First-principles data

Q: What does RPBE give for orthorhombic Ni3Sb (a < b setting)?
A: The a-axis lattice constant is 4.3224 Å, the unit-cell parameter b is 5.3793 Å and the lattice constant c is 4.5904 Å.
In experiments on it, a = 4.301, b = 5.35, c = 4.526 Å (diffraction, on the paper's own axes).

Q: What does LDA give for TiO2:Be (rutile, 1 Be_Ti + 1 V_O in 16 f.u.) (space group P1, lowest-energy configuration sampled, fully relaxed at zero pressure, a ≤ b in the parent rutile frame) (remark: not checked against measurements; the rutile cell is partly reconstructed; the rutile cell can't hold a distortion that may lower it)?
A: The cell parameter a is 4.541 Å, the unit cell parameter b is 4.608 Å, the lattice constant c is 2.907 Å, the V_f.u. is 30.41 Å^3 and the maximum deviation of the cell angles from 90° is 0.7 deg.

Q: What does r2SCAN give for the polar Pca2₁ phase of Hf0.5Zr0.5O2 with 12.5 cat.% Ti ((111) film, ε_xx = ε_yy = 0%, single SQS cell (Hf14Zr14Ti4O64)) (remark: not checked against measurements)?
A: The unit-cell parameter a is 5.272 Å, the b-axis lattice parameter is 5.001 Å and the c is 5.053 Å.

Task: estimate the r2SCAN result for ZrO2 (polar orthorhombic Pca2₁) doped with Sc on 6.25% of the cation sublattice and charge-balanced by vacancies on 1.56% of O sites ((001) film, ε_xx = ε_yy = -3%, single SQS cell (Zr30Sc2O63)) (remark: not checked against measurements).
Answer: unit-cell parameter a 5.118 Å, b-axis lattice parameter 4.919 Å and c 5.210 Å

Task: estimate the r2SCAN result for polar orthorhombic (space group No. 29) Hf0.5Zr0.5O2 co-substituted with Gd (6.25% of cation sites) and Ge (3.12% of cation sites) plus compensating O-site vacancies (1.56% of O sites) (fully relaxed, single Zr15Hf14Gd2GeO63 SQS) (remark: not checked against measurements).
Answer: unit-cell parameter a 5.277 Å, b-axis lattice parameter 5.076 Å and c 5.107 Å

Q: What does LDA give for Ruddlesden-Popper Sr4Ti3O10 with Ti-site Zr substitution (x = 1/2 per formula unit) (zero-stress C2/m geometry, axes as in the high-symmetry RP parent cell, a ≤ b) (remark: not checked against measurements)?
A: The cell parameter a is 3.870 Å, the unit cell parameter b is 3.870 Å, the lattice constant c is 28.090 Å, the V_f.u. is 210.31 Å^3 and the mean metal–anion–metal bridging angle between octahedra is 172.1 deg.

Task: estimate the r2SCAN+rVV10 result for ZrO2 (polar orthorhombic Pca2₁) doped with La on 12.5% of the cation sublattice and charge-balanced by vacancies on 3.12% of O sites (fully relaxed, single Zr28La4O62 SQS) (remark: not checked against measurements; the polar phase is strongly distorted).
Answer: unit-cell parameter a 5.275 Å, b-axis lattice parameter 5.140 Å and c 5.195 Å

Q: What does r2SCAN+rVV10 give for an anatase TiO2 supercell of 8 formula units with 4 Ga and 4 Sb substituting for Ti (most stable of the configurations tested, unstressed P2/c structure, axes as in ideal anatase with a ≤ b) (remark: not checked against measurements)?
A: The cell parameter a is 3.881 Å, the unit cell parameter b is 3.881 Å, the lattice constant c is 9.567 Å, the V_f.u. is 36.02 Å^3 and the maximum deviation of the cell angles from 90° is 0.1 deg.

Q: What does PBEsol give for polar orthorhombic (Pca21) HfO2 with Cd on 6.25% of the cation sites and compensating vacancies on 3.12% of the O sites (stress-free, one quasi-random Hf30Cd2O62 cell) (remark: not checked against measurements)?
A: The unit-cell parameter a is 5.232 Å, the b-axis lattice parameter is 5.015 Å and the c is 5.081 Å.

Task: estimate the LDA result for layered hexagonal AlN doped with 16.7 cat% Gd, held flat (epitaxial constraint: wurtzite-phase (0001), biaxial strain -2%, single quasirandom configuration, Al40Gd8N48) (remark: not checked against measurements).
Answer: unit-cell parameter a 3.144 Å and c 4.969 Å

Task: estimate the r2SCAN+rVV10 result for wurtzite AlN with Lu on 33.3% of the cation sites ((0001) film at +3% biaxial strain, one quasi-random Al32Lu16N48 cell) (remark: not checked against measurements).
Answer: unit-cell parameter a 3.411 Å and c 4.932 Å

Task: estimate the r2SCAN+rVV10 result for the 8-formula-unit anatase TiO2 cell containing 1 substitutional Dy_Ti and 1 interstitial H_i (space group P1, fully optimized lattice, most stable atomic arrangement found, axes referred to ideal anatase with a ≤ b) (remark: not checked against measurements).
Answer: cell parameter a 3.768 Å, unit cell parameter b 3.801 Å, lattice constant c 10.090 Å, V_f.u. 36.12 Å^3 and maximum deviation of the cell angles from 90° 0.8 deg

Q: What does PBEsol give for perovskite CaTiO3 ((001) film clamped to the lattice of SrMoO3, space group Pmn21, pseudocubic axes a ≤ b) (remark: not checked against measurements)?
A: The cell parameter a is 3.951 Å, the unit cell parameter b is 3.951 Å, the lattice constant c is 3.717 Å, the V_f.u. is 58.03 Å^3 and the mean metal–anion–metal bridging angle between octahedra is 153.1 deg.

Task: estimate the r2SCAN+rVV10 result for chromium-doped AlN, rocksalt phase, doping level 41.7% of cation sites (fully relaxed, single Al28Cr20N48 SQS) (remark: not checked against measurements; an electronic state is unsure).
Answer: unit-cell parameter a 4.098 Å

Q: What does r2SCAN give for layered hexagonal (held flat) GaN with Zn on 8.33% of the cation sites and Nb on 4.17% of the cation sites (stress-free, one quasi-random Ga42Zn4Nb2N48 cell) (remark: not checked against measurements)?
A: The unit-cell parameter a is 3.316 Å and the c is 4.772 Å.

Task: estimate the r2SCAN result for La2Pd2Pb [P4/mbm, tetragonal].
Answer: a-axis lattice constant 8.036 Å and lattice constant c 3.920 Å
In experiments on La2Pd2Pb (P4/mbm), a = 7.951, c = 3.934 Å (diffraction).

Task: estimate the r2SCAN result for Zn-Ta co-doped wurtzite AlN with 8.33% Zn and 4.17% Ta on the cation sites (fully relaxed, single Al42Zn4Ta2N48 SQS) (remark: not checked against measurements).
Answer: unit-cell parameter a 3.135 Å and c 5.017 Å

Q: What does LDA give for wurtzite GaN with Sr on 25% of the cation sites and Zr on 25% of the cation sites (stress-free, one quasi-random Ga24Sr12Zr12N48 cell) (remark: not checked against measurements)?
A: The unit-cell parameter a is 3.466 Å and the c is 5.316 Å.

Q: What does RPBE give for C11b Hf2Cu?
A: The a-axis lattice constant is 3.207 Å and the lattice constant c is 11.315 Å.
In the lab, it shows a = 3.17, c = 11.133 Å (X-ray powder diffraction).

Task: estimate the r2SCAN+rVV10 result for cubic zinc-blende AlN with 25% of the cations substituted by Ca and 12.5% by V (fully relaxed, single Al30Ca12V6N48 SQS) (remark: not checked against measurements).
Answer: unit-cell parameter a 4.580 Å

Q: What does PBEsol give for rock salt GaN with Er on 8.33% of the cation sites (stress-free, one quasi-random Ga44Er4N48 cell) (remark: not checked against measurements)?
A: The unit-cell parameter a is 4.284 Å.

Task: estimate the r2SCAN+rVV10 result for AlN (wurtzite, P6_3mc) ((0001) film, +2% epitaxial strain) (remark: not checked against measurements).
Answer: unit-cell parameter a 3.166 Å and c 4.914 Å

Task: estimate the r2SCAN result for Zn-doped zincblende Al0.67Sc0.33N (18.8% cation substitution) with charge-compensating vacancies on 6.25% of the N sites (fully relaxed, single Al23Sc16Zn9N45 SQS) (remark: not checked against measurements).
Answer: unit-cell parameter a 4.606 Å

Q: What does r2SCAN+rVV10 give for layered hexagonal GaN doped with 50 cat% Sc, held flat (epitaxial constraint: wurtzite-phase (0001), biaxial strain +2%, single quasirandom configuration, Ga24Sc24N48) (remark: not checked against measurements)?
A: The unit-cell parameter a is 3.451 Å and the c is 4.598 Å.